DFT results

AgZnF3 (space group #62) by GGA-PBEsol → E_form -1.73 eV per atom
ordered GaP0.5As0.5 (space group #31), under biaxial strain of +2% in the (001) plane by r²SCAN → cell volume per atom 21.9 Å³/atom
δ-cesium lead iodide by SevenNet-l3i5 (machine-learned potential) → cell volume per atom 48.6 Å³/atom; vs expt.: volume = 47.46 Å³/atom (295 K, diffraction)
rutile titanium dioxide (space group #136) by PET-OMat-S (machine-learned potential) (remark: without LO-TO splitting) → maximum zone-center phonon frequency (no LO-TO splitting) 769 cm⁻¹; vs expt.: highest zone-centre phonon = 828 cm⁻¹ (300 K, polarised Raman)
PtPd2NiSi4 (space group #6) by GGA-PBE → lattice parameter along the a axis 5.510 angstrom, length of lattice vector b 3.488 angstrom, lattice parameter c 6.011 angstrom, crystal density 8.322 g/cm^3, average nearest-neighbor distance 2.393 angstrom, β (conventional cell) 90.17 degrees
ordered Sn0.75Ge0.25O (space group #8), pressure: 8 GPa by GLLB-SC → theoretical energy gap 1.89 eV
Zr3BC2 (space group #139), pressure: 16 GPa by PET-MAD-S 1.6 (machine-learned potential) → cell volume per atom 12.6 Å³/atom
Zr2FeSe2S2 (space group #8), under biaxial strain of -1% in the (001) plane by GGA-PBE → largest local magnetic moment (spin contribution) 2.209 Bohr magnetons, energy difference ΔE with respect to the unstrained lattice 1.677 meV per atom, mean in-plane normal stress in the tension-positive convention -1.191 GPa
W4Mo2Ir3Ag3 (space group Pm), -1% biaxial strain in the (001) plane by r²SCAN → cell volume per atom 15.3 Å³/atom
MoRe3S4Te4 (space group R3m) by GGA-PBE → N(E) within ~0.4 eV of E_F 0.257 states/eV per atom
ordered In0.75Ga0.25Se0.5S0.5 (space group #156) by PBE+D3(BJ) → bulk elastic modulus 29 GPa
ordered Hf0.5Ti0.5S1.75Se0.25 (space group #8) by PET-MAD-S 1.6 (machine-learned potential) → cell volume per atom 21.7 Å³/atom